DFT results

Ti4CoAg in P4/mmm by PBEsol => net magnetization 0.1 Bohr magnetons per atom
Ba2 In1 P2 in Cmc2_1, (001) in-plane biaxial strain of +1.5%, no out-of-plane cell relaxation by SevenNet-0 (machine-learned potential) (remark: doubtful: it relaxed to a cell whose proportions differ from the given one's by over 8%) => elastic strain energy 3.458 meV atom⁻¹, mean biaxial stress (tension positive) 1.056 GPa
MgZn5S4Te2 in R3 by PBEsol => Debye temperature derived from elastic moduli 284.2 K
As1 S1 U1 in I4/mmm by HSE06 => electronic density of states near the Fermi level (within about 0.2 eV) 0.418 states/eV per atom, spin polarization ratio near the Fermi energy 73.08 %, largest local magnetic moment (spin contribution) 2.305 μB; vs measured: As1 S1 U1 (P4/nmm): ordered moment 1.14 μB (for U, neutron diffraction)
tungsten monoboride in I4_1/amd, at the lattice parameters of MnB by r2SCAN+rVV10 => calculated band gap 0.0 eV; vs measured: unstrained WB (β, orthorhombic Bf CrB-type, Cmcm): band gap 0 eV (metallic, no gap)
Ag1 Li1 Ni2 Sc4 in R-3m by HSE06 => calculated band gap 0.0 eV
Al1 C2 V4 Zn1 in P-6m2, uniaxial [1-100] strain of +2% by CHGNet 0.3.0 (machine-learned potential) => mean atomic volume 12 A^3/atom
Pb4SnS2Se3 in R-3m by PBEsol => lowest optical-branch frequency at the BZ center (negative for an imaginary mode) 34.14 cm^-1
C7H9NO2S in P1, at 2 GPa by HSE06+D3 => unit-cell edge length a 4.841 Å, b lattice parameter 8.000 Å, unit-cell edge length c 9.486 Å, calculated density 1.649 g/cm³, mean distance to the closest neighbouring atom 1.155 Å, distance from nitrogen to the closest atom in its first coordination shell 1.015 Å; vs measured: C7H9NO2S (P1): a = 5.156, b = 8.325, c = 9.858 Å (single crystal, 295 K, single-crystal X-ray diffraction, on the paper's own axes)
alpha-molybdenum diboride, uniaxial [1-100] strain of +1% by r2SCAN => avg. transverse strain ε_T -0.293 %
ordered Cd0.8Zn0.2S0.2Te0.2Se0.6 in C2, uniaxial [010] strain of +0.8% by r2SCAN => maximum first-shell bond length around cadmium 2.797 Å, avg. transverse strain ε_T -0.328 %
Ag12 In3 Ni1 in P4/mmm, uniaxial [001] strain of -1.2% by PBEsol => electronic density of states near the Fermi level (within about 0.4 eV) 0.359 states/eV per atom, elastic strain energy 0.277 meV atom⁻¹, uniaxial stress σ (positive in tension) -0.456 GPa